Simulation summary

Cd4OS3 in Pmn2_1, uniaxially strained by +3% along [100] by HSE06 hybrid DFT → lattice constant a 8.304 Å, unit cell dimension b 6.881 Å, unit-cell parameter c 6.473 Å, volumetric mass density 5.045 g/cc, mean NN distance 2.346 Å, shortest O–X distance (X in the first shell) 2.226 Å
Al2Cd2Y in I4/mmm by DFT-LDA → enthalpy of formation -0.24 eV/atom
BiIn2Te in R-3m by HSE06 hybrid DFT → cell volume per atom 29.9 Å3/atom
Mo2NbW5 in P4/mmm by MS-B86bl (remark: doubtful: it includes the strain energy of another functional's geometry) → enthalpy of formation -0.04 eV/atom
chalcopyrite AgAlS2 in I-42d by HSE12 → cell volume per atom 21.3 Å3/atom [measured: volume = 20.80 Å³/atom (diffraction)]
Zr2MoC2 in P-6m2 by WC (remark: doubtful: it includes the strain energy of another functional's geometry) → enthalpy of formation -0.53 eV/atom
KS2Sm in R-3m by SCAN+rVV10 (remark: doubtful: so small a gap may close between the k-points) → calculated energy band gap 0.08 eV
Ca2SnZn in Fm-3m by RPA@r²SCAN (remark: doubtful: it includes the strain energy of another functional's geometry) → enthalpy of formation -0.49 eV/atom
Ge6Mn6Zr in P6/mmm, magnetic configuration: parallel by rVV10 → average DOS within approximately ±0.4 eV of the Fermi level 0.550 states/eV per atom, largest atomic spin magnetic moment 2.104 μ_B [measured: Ge6Mn6Zr (P6/mmm): ordered moment = 2.15 μB (for Mn, 2 K, neutron powder diffraction)]
ordered Rb1.5K0.5CdPb in Pm by PET-OMAD-S (machine-learned potential) → lowest zone-centre optic mode frequency (negative when imaginary) 33.47 cm-1
Ta2VO6 in P42/mnm by r²SCAN+SOC (remark: not the ground state) → magnetic moment per atom 0.33 Bohr magnetons per atom
As2CdCs4 in R-3m by HSE06 hybrid DFT → average electron effective mass 0.28 m_0